Simulation summary

TaV (Cmmm), (100) surface, 4.8 Å film
functional: GGA-PBE
mean distance to the nearest neighbour: 2.598 Å
distance between the film's outermost nuclei: 2.930 Å
shortest distance between two atoms: 2.559 Å

SiGe3 (P-4m2)
functional: PET-OMAD-S (machine-learned potential)
bulk modulus: 70 GPa

InGaSeTe (R3m), sheet, 1 layer
functional: r²SCAN+rVV10
remark: doubtful
ionization potential: 5.16 eV

PtBi₂ (platinum dibismuthide) (I4/mmm), (100) facet, 8.5 Å film
functional: GGA-PBEsol
density of states within about 0.2 eV of the Fermi level: 0.491 states/eV per atom

NaMoSO (R3m), (11-20) surface, 6.1 Å film
functional: GGA-PBEsol
mean distance to the nearest neighbour: 2.148 Å
distance between the film's outermost nuclei: 5.485 Å
shortest distance between two atoms: 1.958 Å

BaZnO2 (P3121)
functional: rigid-ion Morse (force field)
volume: 17.1 Å³ per atom
measured: volume = 17.00 Å³/atom (diffraction)

ordered Sn₀.₅Ge₀.₅(0001) slab (P-6m2), 7.0 Å film, hydrogen-capped
functional: DFT-LDA
density of states within about 0.2 eV of the Fermi level: 0.022 states/eV per atom

Sn3GeSe8 (P-3m1), sheet, 1 layer
functional: HSE03
calculated band gap: 0.87 eV